First-principles data

[WC] CdHg2ZnTe4 (space group R3m): formation energy = -0.22 eV/atom
[r2SCAN+D3(BJ)] MgZn5Se4Te2 (space group P31m): electron effective mass = 0.16 mₑ
[LDA] CoNi3 (space group I4/mmm): electronic DOS in a window of about ±0.2 eV centered on the Fermi energy = 1.314 states/eV per atom, ⟨vF⟩ = 2.527 10⁵ m/s, spin polarization around the Fermi energy = -74.14 %, largest local spin magnetic moment μ_spin = 1.616 μ_B; vs expt.: CoNi3 (alloy, Fm-3m): ordered moment = 1.9 μB (for Co, neutron diffuse scattering)
[PET-MAD-S 1.6 (machine-learned potential)] TlGeP (space group P3m1), on the lattice of AlGeP (remark: without LO-TO splitting): highest phonon wavenumber at q = 0 (without LO–TO splitting) = 462 1/cm
[HSE06] CuAgHgSnSe2Te2 (space group C2): formation energy = -0.30 eV/atom
[HSE12s] SrAl2B2O7 (space group R32), on the lattice of CaAl2B2O7: calculated E_gap = 6.87 eV
[r2SCAN] Ni2STe (space group P-4m2): calculated density = 6.206 g/cm³, nearest-neighbor distance averaged over all atoms = 2.231 Å, cell length a = 3.917 Å, c = 4.831 Å, ⟨d⟩ from the Ni site to its 2 NNs = 2.143 Å
[HSE12s+SOC] MoCu (space group P2_1/m): calculated E_gap = 0.00 eV
[HSE06] Pt3Zn (space group I4/mmm), on the lattice of Ir3Zn: calculated E_gap = 0.00 eV
[EV93] MgCdZnTeO6 (space group R3): average high-frequency dielectric constant = 3.862, n_avg (long-wavelength limit, mean over directions) = 1.965, extraordinary minus ordinary refractive index = -0.059
[vdW-DF] BaSbAs (space group Amm2), at 1.5 GPa: volume per atom = 34.0 Å^3/atom
[PET-OMat-S (machine-learned potential)] W6RuCo (space group Pm-3): Voigt–Reuss–Hill shear modulus = 116.3 GPa, VRH-averaged elastic modulus E = 305.1 GPa, C11 = 524.6 GPa, C12 = 142.9 GPa, C44 = 82.48 GPa, ν (Hill average) = 0.312